Compound; Space group; System; lab value; Theory; Remark; Result
Ag2 Sb1 Sn1; #11; neutral Hᵢ defect, 32-atom cell; -; r²SCAN-L; -; average DOS within approximately ±0.4 eV of the Fermi level 0.362 states/eV per atom
TiPtNiZn; I-4m2; neutral Ti-on-Zn antisite, 32-atom cell, from the pure elements; -; r2SCAN; -; E_f 0.47 eV
Ag2 K1 Sb1 Se4; #121; neutral Va_K defect, 32-atom cell; -; HSE06; doubtful: a missing or small moment may come from starting with too little spin, or none; calculated HOMO-LUMO energy gap ΔEHL 0.000 eV
Ga2TeS; -; Zn substituting for Ga (next to 1 Ga and 3 Te) in a sheet, 1 in 18; -; MS-PBEl; doubtful: it includes the strain energy of another functional's geometry; energy of substitution 0.55 eV
(110) Nb1 Ru2 Zr1 surface; #225; 4.5 Å film; -; r2SCAN; -; surface energy per unit area 1.91 J/m2
Co1 Mg1 Pd6; #123; Ni_Pd defect (next to 4 Mg and 8 Pd), 1 in 24; -; PBEsol; -; "lattice parameter a 3.845 Å; unit cell dimension c 7.674 Å; average distance from the dopant site to its 12 nearest neighbors 2.722 Å; change in average atomic volume -0.862 %"
alpha-TiCr₂; -; As_Cr defect, 1 in 16; -; PBEsol; -; energy of substitution -1.23 eV
V2Sn2S3Se5; -; neutral Se vacancy (site 1 of 5) in a sheet, 36-atom cell, from the pure elements; -; r2SCAN; -; E_f -1.17 eV
(110) Cd1 Hg2 Se2 Te1 surface; #36; 13.2 Å film; -; r2SCAN; -; electron affinity χ 4.60 eV
Ge1 Na2 S3; #14; Ga_Ge defect, 25% Ga; -; r²SCAN+rVV10; -; "net μ_spin per cell 0.943 μB; maximum site-projected spin moment 0.308 μB"
(100) Ag1 Bi1 Sn1 surface; #107; 8.4 Å film; -; PBEsol; -; "mean NN distance 2.899 Å; separation of the film's two opposite outermost atomic planes 6.599 Å; shortest interatomic contact 2.779 Å"
S4 Se2 Ti1 Zr2; #8; neutral Se_S defect (site 3 of 4), 36-atom cell; -; r²SCAN+D3(BJ); -; "calculated largest gap near EF 0.546 eV; calculated HOMO-LUMO energy gap ΔEHL 0.546 eV"
Bi2 Cd1 K2 Sr1; #115; -; -; B1WC; -; volume per atom 37.4 Å^3/atom
Lu2Si2O7; C2/m; Hf substituting for Lu, 1 in 6; undoped Lu2Si2O7 (C2/m): optical gap = 7.15 eV (10 K, exciton peak in synchrotron VUV luminescence excitation); vdW-DF-cx; -; "calculated largest gap near EF 4.282 eV; calculated HOMO-LUMO energy gap ΔEHL 0.000 eV"
(100) Al3 Ce1 Pd1 surface; #107; 10.6 Å film; -; PBEsol; -; surface energy per unit area 1.54 J/m2
ZnIn4P4S; R3m; (11-20) surface, 8.2 Å film; -; HSE06; -; calculated E_gap 2.01 eV
Au3 Na2 Rb1 Sb2; #166; -; -; HSE06; -; formation energy per atom -0.46 eV per atom
Ga1 N2 Sn1 Zr4; #187; neutral Zr_Ga defect, 32-atom cell, from the pure elements; -; MACE-MPA-0 (machine-learned potential); -; E_f 1.38 eV
Cl3 I1 K4; #221; -; -; LAK; -; volume per atom 34.3 Å^3/atom
Fe14 Mn1 Zn1; #65; neutral Va_Fe defect (site 4 of 6), 32-atom cell; -; PBEsol; -; "average DOS within approximately ±0.4 eV of the Fermi level 1.101 states/eV per atom; spin polarization ratio near the Fermi energy 22.74 %; net μ_spin per cell 59.64 μB; maximum site-projected spin moment 2.378 μB"
(110) C2 N3 Zr5 surface; #139; 6.9 Å film; -; HSE06; -; calculated E_gap 0.00 eV
K3AgH4; Imm2; -; -; EV93; -; median photon energy of the optical transitions 5.393 eV
BaIrRhB2; I-4m2; (100) surface, 5.8 Å film; -; MS-B86bl; -; average DOS within approximately ±0.2 eV of the Fermi level 0.461 states/eV per atom
N1 Te1 Ti3; #63; W_Ti defect (site 2 of 2), 1 in 18; -; HSE06; -; average DOS within approximately ±0.4 eV of the Fermi level 0.450 states/eV per atom